With DFT (r2SCAN), we obtain for a neutral P-on-As antisite defect (site 2 of 2) in Ga3P2As in Cm (36-atom cell) a calculated largest spacing between adjacent energy levels near the Fermi level of 1.756 eV and a calculated occupied-unoccupied gap of 1.756 eV. With HSE06+D3(BJ)-ATM, we obtain for Ga3Al2As5 in R3m a calculated largest spacing between adjacent energy levels near the Fermi level of 1.778 eV and a calculated occupied-unoccupied gap of 1.778 eV. Experiment gives Al0.40Ga0.60As (alloy, F-43m) a band gap of 1.92 eV (film, 296 K, band-edge photoluminescence peak energy, composition by AES). Calculations on MgCdS2 in R-3m with DFT (PBEsol) yield a calculated largest spacing between adjacent energy levels near the Fermi level of 1.334 eV and a calculated occupied-unoccupied gap of 1.334 eV. Calculations on theta-alumina with PW91 yield a calculated largest spacing between adjacent energy levels near the Fermi level of 4.612 eV and a calculated occupied-unoccupied gap of 4.612 eV. In experiments on it, the band gap is 7.4 eV (θ). With HSE06@PBE, we obtain for an O dopant on a F site in cadmium fluoride in I4/mmm (under -1.2% of biaxial strain in the (001) plane, 4.17% O) (remark: doubtful) a calculated largest spacing between adjacent energy levels near the Fermi level of 2.533 eV. Measurements on undoped CdF2 (Fm-3m) find a band gap of 8.0 eV (approximate). Calculations on a C dopant on a N site in InYAl2N4 (indium yttrium aluminum nitride) in P-42m (25% C) with PBE0@PBE (remark: doubtful) yield a calculated largest spacing between adjacent energy levels near the Fermi level of 2.204 eV. Calculations on a Si dopant on a Ga site in ordered In0.5Ga0.5Se0.5Te0.5 in R3m (6.25% Si) with r2SCAN+D3(BJ) yield a calculated largest spacing between adjacent energy levels near the Fermi level of 0.864 eV and a calculated occupied-unoccupied gap of 0.000 eV. With HSE06@PBE, we obtain for HfO2 in P42/nmc a calculated largest spacing between adjacent energy levels near the Fermi level of 6.478 eV and a calculated occupied-unoccupied gap of 6.478 eV. When HfO2 (phase not stated) is measured, the band gap is 5.6 eV. With GFN1-xTB (tight binding), we obtain for the neutral Pt vacancy in a sheet of platinum diselenide (36-atom cell) a calculated largest spacing between adjacent energy levels near the Fermi level of 0.572 eV and a calculated occupied-unoccupied gap of 0.572 eV. With DFT (PBEsol), we obtain for MgTiN2 (magnesium titanium nitride) in Pnma a calculated largest spacing between adjacent energy levels near the Fermi level of 0.584 eV and a calculated occupied-unoccupied gap of 0.584 eV. With HSEsol, we obtain for BiGaO3 (bismuth gallium oxide) in R3c a calculated largest spacing between adjacent energy levels near the Fermi level of 4.226 eV and a calculated occupied-unoccupied gap of 4.226 eV. With DFT-LDA, we obtain for chalcopyrite cadmium silicon arsenide in I-42d a calculated largest spacing between adjacent energy levels near the Fermi level of 0.405 eV and a calculated occupied-unoccupied gap of 0.405 eV. Experiment gives CdSiAs2 (I-42d) a band gap of 1.55 eV.